First-principles data

* Ga2AlAsSe3 [P1], neutral Al monovacancy: r2SCAN net moment change per monovacancy (ΔM_vac) 0.00 Bohr magnetons
* AgCr2Te4 [Fd-3m], (311) surface: RPBE COOH adsorption energy using the revised PBE functional of Hammer, Hansen and Nørskov 0.17 eV, HCOO adsorption energy using the revised PBE functional of Hammer, Hansen and Nørskov -1.03 eV, RPBE adsorption energy difference (COOH minus HCOO) 1.198 eV
* WO3 [P21/c], interstitial H: r2SCAN, against HSE06's band edges E_f(H_i⁺) at the VBM referenced to H2(g) -2.52 eV
* Mg3Bi2 [Ia-3]: r2SCAN K_0 36 GPa [experimental value: Mg3Bi2 (trigonal CaAl2Si2-type, P-3m1): bulk modulus = 37 GPa (300 K, equation of state fit to powder XRD)]
* Sr7CuZr8(BO3)16 [P1]: PBEsol (remark: the magnetic order is undecided) largest atomic magnetic moment 0.61 Bohr magnetons, magnetisation μ_0M 0.01 T, energetic preference for ferromagnetism over the lowest-lying alternative ordering 0.0 meV per magnetic atom
* BaPd3Sn [I4mm]: r2SCAN+rVV10 magnetic moment per atom 0.0 μ_B/atom
* Mn2Fe3Co6Ge [Immm]: r2SCAN largest atomic magnetic moment 3.26 Bohr magnetons, magnetisation μ_0M 2.02 T, spin polarization ratio at the Fermi energy (absolute value) 99 %, energetic preference for ferromagnetism over the lowest-lying alternative ordering 152 meV per magnetic atom
* Li2NiOF2 [P4/nmm]: r2SCAN+rVV10 computed VBM–CBM gap 2.5 eV
* HfTi4N6 [Cmcm], dilute Br impurity: r2SCAN heat of solution of bromine on the nitrogen sublattice 3.26 eV, ΔH_sol(Br on N site) at saturation 4.61 eV, ΔV per Br-for-N substitution 13.3 Å³
* Ho2WO6 [P2/c]: r2SCAN K_0 175 GPa
* Cu8MnAl7O16 [C2/m]: B3LYP (remark: the magnetic order is undecided) magnetic moment per atom 0.1 μ_B/atom
* CeHf3O8 [P1]: r2SCAN volume per atom 12 A^3/atom
* TaRhP [Pnma]: r2SCAN+rVV10 elongation of the equilibrium crystal habit 1.08, Wulff shape flatness 1.01, Wulff area fraction of the main facet family 39 %, Wulff-shape surface energy Σγ_hkl A_hkl/ΣA_hkl 2.099 J/m², formation energy of a 5 nm nanoparticle -0.644 eV per atom, sphericity of the Wulff shape 0.94
* SmBi3O6 [Ia-3], (111) surface: r2SCAN surface energy 0.5 J/m²
* zirconium phosphite [P-3m1], wavelength: 589: HSE06 with independent particles HSE06 absorption coefficient at 589 nm 0 per μm, electronic dielectric constant ε_∞ (HSE06, IPA) 2.77, V_d (HSE06 bands) 50.2
* Ga2SiS [I-42d]: r2SCAN+rVV10 computed minimum direct band gap 1.89 eV